Computed values

crystal & symmetry & case & functional & remark & result & expt. \\
\hline
Sb2Te3 & P21/m & - & MACE-MPA-0+D3(BJ) (machine-learned potential) & doubtful: it relaxed to a cell whose proportions differ from the given one's by over 8% & formation energy per atom -0.06 eV/atom & Sb2Te3 (rhombohedral, R-3m): formation enthalpy -56.5 kJ/mol, or -0.117 eV/atom (298 K) \\
Ca3MgZn2N2As2 & Pm & - & PBEsol & - & volume 18.0 Å3/atom & - \\
Al3 In3 S2 Te4 & Cm & with the lattice vectors of In$_3$Ga$_3$S$_2$Te$_4$ & rev-vdW-DF2 & - & directionally averaged hole effective mass (harmonic mean) 0.469 m_0 & - \\
C1 Si1 Ta3 & Cmcm & - & LDA & - & near-Fermi-level density of states (DOS, window half-width ≈ 0.2 eV) 0.417 states/eV per atom & - \\
Ge5 Se3 Sn2 Te4 & Cm & (100) plane strained biaxially by +3% & evGW@r2SCAN & - & calculated electronic band gap 0.27 eV & - \\
Sc4InC2Pb & P-6m2 & - & HSE06 & - & volume 18.6 Å3/atom & - \\
rock-salt gallium monotelluride & - & uniaxial strain ∥ [110]: +0.5% & r²SCAN & - & volume 25.2 Å3/atom & unstrained GaTe (C2/m): volume 29.94 Å³/atom (diffraction) \\
Mo1 Se8 Sn2 W1 & P3m1 & - & LDA & - & near-Fermi-level density of states (DOS, window half-width ≈ 0.4 eV) 0.259 states/eV per atom & - \\
Ta2 W5 & C2/m & - & vdW-DF3-opt2 & - & near-Fermi-level density of states (DOS, window half-width ≈ 0.2 eV) 0.414 states/eV per atom & - \\
Ag1 Co2 Ni1 & P4/mmm & - & PBEsol & - & B$_0$ 190 GPa & - \\
Nb1 Ni1 O3 & R-3c & - & PET-OMat-S (machine-learned potential) & - & volume 11.5 Å3/atom & - \\
Bi1 Br2 Sb1 Sr4 & P2$_1$/m & - & LAK & doubtful: it includes the strain energy of another functional's geometry & formation energy per atom -1.59 eV/atom & - \\
Al1 Bi1 O6 Ti2 & I4mm & - & PBEsol & - & near-Fermi-level density of states (DOS, window half-width ≈ 0.2 eV) 0.386 states/eV per atom; spin polarization near the Fermi level -3.84 %; maximum local spin moment 0.647 μ_B & - \\
AgCu3Zn4 & P4/mmm & +1.5% uniaxial strain along [001], other dimensions held & r²SCAN & - & average distance from each atom to its closest neighbor 2.584 Å; minimum first-shell distance around Ag 2.686 Å; distance from Ag to its farthest first-shell neighbor 2.809 Å & - \\
Cl4 Li1 Lu1 & I4$_1$/a & - & SCAN & - & formation energy per atom -2.36 eV/atom & - \\
SrAu2GeS2Se2 & P21212 & P21212 order with 46% unlike pairs & HSE12s & doubtful: it includes the strain energy of another functional's geometry & relative energy E$_{rel}$ (reference: C2 ordering) -21.42 meV atom⁻¹ & - \\